DFT results

Task: estimate the HSE06 hybrid DFT result for YMoN3 in Pna21.
Answer: theoretical E_g 2.08 eV

Task: estimate the HSE06 hybrid DFT result for In2AlSb3 in I-4m2.
Answer: theoretical E_g 0.94 eV

Task: estimate the HSE06 hybrid DFT result for monoclinic Dy4 Mg1 S7 in Cm (remark: 4f levels left out).
Answer: theoretical E_g 1.72 eV

Q: What does r2SCAN meta-GGA give for Hf4FeN2 in Cmcm?
A: The theoretical E_g is 0.00 eV.

Q: What does PBE0 give for Ti3GeO8 in P2/m?
A: The theoretical E_g is 4.02 eV.

Task: estimate the HSE06 hybrid DFT result for MgGaAlS4 in I-4.
Answer: theoretical E_g 4.23 eV

Q: What does HSE06 hybrid DFT give for triclinic As16 S17 in P1?
A: The theoretical E_g is 2.53 eV.

Q: What does r2SCAN meta-GGA give for rhombohedral Hg1 O2 Zn1 in R-3m?
A: The theoretical E_g is 1.06 eV.

Task: estimate the HSE06 hybrid DFT result for tetragonal Be1 Cu1 Ga1 Se3 in I-42d.
Answer: theoretical E_g 2.21 eV

Task: estimate the r2SCAN meta-GGA result for tetragonal Cu3 Zr4 in I4/mmm.
Answer: theoretical E_g 0.00 eV

Q: What does r2SCAN meta-GGA give for orthorhombic Cu1 Ru1 Zr1 in Cmcm?
A: The theoretical E_g is 0.00 eV.

Measurements on Ba3 O9 Y4 (R3) find a band gap of 5.59 eV (powder, diffuse reflectance).
Q: What does HSE06 hybrid DFT give for rhombohedral Ba3 O9 Y4 in R32?
A: The theoretical E_g is 4.79 eV.

Task: estimate the r²SCAN+U result for monoclinic Ni1 O9 S3 in Cc.
Answer: theoretical E_g 2.32 eV

In experiments on W2C (hexagonal), the band gap is 0 eV (a metal, no gap).
Task: estimate the r2SCAN meta-GGA result for trigonal ditungsten carbide in P-31m.
Answer: theoretical E_g 0.00 eV

Q: What does an optimally tuned hybrid with spin-orbit coupling give for tetragonal Cd2 In1 Li1 Te4 in I-42m?
A: The theoretical E_g is 2.14 eV.

Q: What does r2SCAN meta-GGA give for rhombohedral Al3 N1 O3 in R-3m?
A: The theoretical E_g is 5.01 eV.

Task: estimate the r2SCAN meta-GGA result for triclinic O12 Sc4 Ti3 in P-1.
Answer: theoretical E_g 3.28 eV

Task: estimate the r²SCAN+rVV10 result for SrCaF4 in Cmc21.
Answer: theoretical E_g 6.76 eV

Task: estimate the r²SCAN+U result for triclinic C1 Li1 Mn1 Na2 O7 P1 in P1.
Answer: theoretical E_g 4.03 eV

Task: estimate the an optimally tuned hybrid with spin-orbit coupling result for orthorhombic Ge2 N3 Na1 in Cmc21.
Answer: theoretical E_g 4.51 eV

Q: What does HSE06 hybrid DFT give for LaRhSe3 in Pnma?
A: The theoretical E_g is 0.71 eV.

Task: estimate the r²SCAN+rVV10 result for TaW in Cmmm.
Answer: theoretical E_g 0.00 eV

Experiment gives Sb2Te2Se (R-3m) a band gap of 0.34 eV (296 K, optical transmission).
Q: What does vdW-DF-cx give for tetradymite-type Sb2Te2Se in R-3m?
A: The theoretical E_g is 0.00 eV.

Q: What does r2SCAN meta-GGA give for monoclinic O8 Sn1 Zr3 in P2?
A: The theoretical E_g is 4.17 eV.

Q: What does HSE06 hybrid DFT give for ThTe2Cl2 in C2/m?
A: The theoretical E_g is 1.44 eV.

Q: What does HSE06 hybrid DFT give for marcasite iron disulfide in Pnnm?
A: The theoretical E_g is 2.22 eV.

Task: estimate the an optimally tuned hybrid with spin-orbit coupling result for tetragonal Ag1 Ga1 Mg1 Se3 in I-42d.
Answer: theoretical E_g 2.45 eV

Q: What does HSE06 hybrid DFT give for monoclinic Fe1 Nb1 Te3 in P21/m?
A: The theoretical E_g is 0.32 eV.

Q: What does r2SCAN meta-GGA give for Rb3Tl3Bi2 in Cmcm?
A: The theoretical E_g is 0.35 eV.

Q: What does HSE06 hybrid DFT give for Mg2HgS3 in Fdd2?
A: The theoretical E_g is 2.78 eV.

Q: What does r2SCAN meta-GGA give for tetragonal Ga1 Sn2 Y5 in I4/mcm?
A: The theoretical E_g is 0.00 eV.

Task: estimate the r2SCAN meta-GGA result for tetragonal Ca2 N4 Pb1 Si1 in I-42m.
Answer: theoretical E_g 0.00 eV